GW (G0W0@r2SCAN) run on RbZnInCl6 (space group P312), on the lattice of CsZnInCl6 finished: calculated VBM–CBM gap = 6.47 eV
r2SCAN+D3(BJ) run on C7H10O5 (space group P21), pressurized to 2 GPa finished: lowest ω_opt(Γ) (< 0 if imaginary) = 60.98 cm^-1
r2SCAN+SOC run on CaIrSiSn (space group Cmc21), pressurized to 2 GPa finished: calculated VBM–CBM gap = 0.00 eV
vdW-DF3-opt1 run on BaPbBr (space group R-3m) finished: C44 = 20.27 GPa, Voigt-Reuss-Hill Poisson ratio ν_VRH = 0.325
DFT (PBEsol) run on Y2Au2ZnHg2 (space group P1) (remark: doubtful: a label or description may not fit the structure that was computed) finished: electronic density of states near the Fermi level (within about 0.4 eV) = 0.506 states/eV per atom
PET-OMAD-S (machine-learned potential) run on Au6In5Bi (space group R32), uniaxial [1-100] strain of +1.5% finished: mean atomic volume = 22.5 Å3/atom
PBEsol+DMFT run on FePd5 (space group P4/mmm) finished: max. long-lived d moment (PM state) = 2.924 μB, largest instantaneous d-shell magnetic moment = 3.061 μB
AM05 run on tiemannite (HgSe), strained +1.2% in shear between [110] and [001] finished: ΔE vs. the undeformed cell = 0.262 meV/atom, shearing stress = 0.236 GPa
PET-OMat-S (machine-learned potential) run on Pd9HfPb2 (space group P-3m1) finished: C44 = 47.30 GPa, Voigt-Reuss-Hill Poisson ratio ν_VRH = 0.326, longitudinal sound velocity v_l (polycrystalline) = 4.005 km/s, transverse wave speed c_T in a polycrystalline solid = 2.033 km/s, Θ_D (elastic) = 264.0 K
GLLB-SC run on SnBi4S7 (space group P-3m1) (remark: doubtful) finished: harmonic mean of the directional hole effective masses = 0.740 m₀
DFT (PBEsol) run on TaCrNb2C4 (space group C2/m) finished: mean atomic volume = 10.5 Å3/atom
r2SCAN meta-GGA run on Au3PO4 (space group P-43m) finished: calculated VBM–CBM gap = 0.00 eV
DFT (PBEsol) run on InB4N5 (space group I-4) finished: static dielectric constant κ = 10.0
PET-MAD-S 1.6+D3(BJ) (machine-learned potential) run on NaTaI6 (space group C2/m), +2% biaxial strain in the (010) plane finished: ΔE vs. the undeformed cell = 2.922 meV/atom, mean biaxial stress (tension positive) = 0.583 GPa
N12 run on hexagonal ZnTe (space group P63mc) finished: harmonic mean of the directional hole effective masses = 0.240 m₀; vs experimental value: ZnTe (zincblende, F-43m): hole mass = 0.6 m_e
DFT (PBEsol) run on Mg3Sc2O6 (space group R3m) finished: bulk modulus K = 140 GPa
DFT (PBEsol) run on Ta8Ni3Pt (space group Ibam) finished: electronic density of states near the Fermi level (within about 0.4 eV) = 0.860 states/eV per atom, ΔE relative to the P422 configuration = -2.501 meV/atom
DFT (PBEsol) run on Ruddlesden-Popper Sr2TiO4 (remark: doubtful) finished: effective mass of electrons = 0.59 m₀
r2SCAN meta-GGA run on Zr4HfSiN2 (space group P-6m2), -1.2% biaxial strain in the (0001) plane finished: calculated VBM–CBM gap = 0.00 eV
PET-OMat-S (machine-learned potential) run on La6GeTe3S2 (space group C2/m), +2.4% uniaxial deformation along [010], cell otherwise fixed finished: ΔE vs. the undeformed cell = 5.026 meV/atom, uniaxial stress σ (positive in tension) = 2.136 GPa
r2SCAN+D3(BJ) run on TaW2ReS8 (space group Cm), uniaxial [001] strain of +2% finished: a = 24.66 Å, lattice constant b = 3.216 Å, unit-cell edge length c = 5.661 Å, density = 7.532 g/cc, average nearest-neighbour interatomic distance = 2.408 Å, minimum distance from S to its nearest neighbors = 2.393 Å
GLLB-SC run on Cd5BeSSe5 (space group P3m1) finished: harmonic mean of the directional hole effective masses = 0.354 m₀
r2SCAN meta-GGA run on ScBi3V2O9 (space group C2/m) finished: electronic density of states near the Fermi level (within about 0.4 eV) = 0.340 states/eV per atom, degree of spin polarisation around E_F = 62.23 %, maximum site-projected spin moment = 1.243 μB
rSCAN run on Zn2In2As2SeS (space group Pm) finished: calculated VBM–CBM gap = 0.53 eV
SevenNet-l3i5 (machine-learned potential) run on Ir2Pd2SbAs (space group P4mm) finished: formation energy = -0.26 eV atom⁻¹
r2SCAN meta-GGA run on NiAgCu6 (space group Pmm2), +2% biaxial strain in the (010) plane finished: calculated VBM–CBM gap = 0.00 eV
DFT (PBEsol) run on TiO2 (space group Fd-3m) finished: mean atomic volume = 24.2 Å3/atom; vs experimental value: TiO2 (P42/mnm): volume = 10.39 Å³/atom (diffraction)
r2SCAN meta-GGA run on Zr5Al2B3 (space group R-3m) finished: electronic density of states near the Fermi level (within about 0.2 eV) = 0.634 states/eV per atom
DD-RSH-CAM run on C10H8 (space group P21/c), pressurized to 1.5 GPa finished: calculated VBM–CBM gap = 5.05 eV; vs experimental value: C10H8 (P21/c) at ambient pressure: optical gap = 3.9 eV (lowest singlet exciton)
PET-OMat-S (machine-learned potential) run on Sc3Ni2Al (space group P4/mmm) finished: Voigt–Reuss–Hill shear modulus = 45.44 GPa, VRH-averaged elastic modulus E = 117.3 GPa, C11 = 150.0 GPa, C12 = 58.44 GPa, C13 = 75.30 GPa, C33 = 121.2 GPa
DFT (PBEsol) run on Mg5OSe4 (space group Immm) (remark: without LO-TO splitting) finished: highest Γ-point phonon frequency = 375 cm^-1
rSCAN run on Mg2CdO3 (space group P2/m) finished: strong-absorption onset (α = 10 μm⁻¹) = 3.930 eV, reflectance at 589 nm = 10.54 %, refractive index at 589 nm = 1.961, extinction coefficient κ (λ = 589 nm) = 0.000, refractive index at 193 nm = 2.012, extinction coefficient κ (λ = 193 nm) = 0.668